* orthorhombic RbYOSe (Pmm2): MACE-MPA-0 (machine-learned potential) (remark: doubtful: it relaxed to a cell whose proportions differ from the given one's by over 8%; without LO-TO splitting) maximum zone-center phonon frequency (no LO-TO splitting) 391 cm⁻¹
* orthorhombic Pd3Ni3In2Sb2 (Pmm2): DFT-PBEsol mean atomic volume 17.0 Å³ per atom
* orthorhombic tungsten trioxide (Cmcm), [001] axis strained uniaxially by +3.6%: DFT-PBE (remark: doubtful) harmonic mean of the directional hole effective masses 1.757 m_e
* orthorhombic GaTa (Cmmm), +3% strain along [010], no Poisson relaxation: DFT-PBE average nearest-neighbor distance 2.771 Å, shortest Ga–neighbor distance in the first coordination shell 2.771 Å, distance from Ga to its farthest first-shell neighbor 3.106 Å
* trigonal Ga2B2N3P (P3m1): PBE+D3(BJ) calculated band gap Eg 0.00 eV
* cubic CoTiF6 (Fm-3m), under biaxial strain of -3% in the (001) plane: MACE-MPA-0 (machine-learned potential) (remark: not the ground state) E_strained − E_unstrained 19.28 meV per atom, ⟨σ∥⟩ (tension positive) -7.376 GPa
* CdZnO2 (R3m), +2% biaxial strain in the (0001) plane: DFT-PBE relative change in the (0001) interplanar spacing -1.640 %
* Cu2ZnSnS4 (I-4): DFT (LDA) calculated minimum direct energy gap 0.200 eV
* orthorhombic Si3GeTa2 (F222): DFT (r2SCAN) mean atomic volume 16.3 Å³ per atom
* Hf2NbTi3C6 (C2/m), -2.4% biaxial strain in the (001) plane: DFT (r2SCAN) distance from Ti to its farthest first-shell neighbor 2.249 Å, relative change in the (001) interplanar spacing 1.189 %
* MoSSe, nanosheet: DFT-PBEsol lattice parameter a 3.202 Å, average nearest-neighbor distance 2.435 Å, height difference Δz between the highest and lowest atoms 3.224 Å, shortest Mo–neighbor distance in the first coordination shell 2.397 Å, distance from Mo to its farthest first-shell neighbor 2.511 Å
* monoclinic W3MoS2Te6 (Pm), (001) plane strained biaxially by +2%, remaining dimensions unchanged: DFT-PBEsol N(E) within ~0.4 eV of EF 0.334 states/eV per atom
* cubic cadmium selenide (Fm-3m), initially in the B1 phase: PBE+D3(BJ) ΔEf -0.50 eV/atom; vs measured: CdSe (hexagonal, P63mc): formation enthalpy = -136 kJ/mol
* SrCaF4 (P4/mmm): DFT (LDA) energy difference ΔE with respect to the R-3m ordered configuration 0.923 meV per atom
* orthorhombic HfSnS4 (Pmmn): DFT-PBE electron band mass 0.28 m_e
* cubic tin (Ia-3): DFT-PBEsol mean atomic volume 31.4 Å³ per atom; vs measured: Sn (I41/amd): volume = 27.05 Å³/atom (diffraction)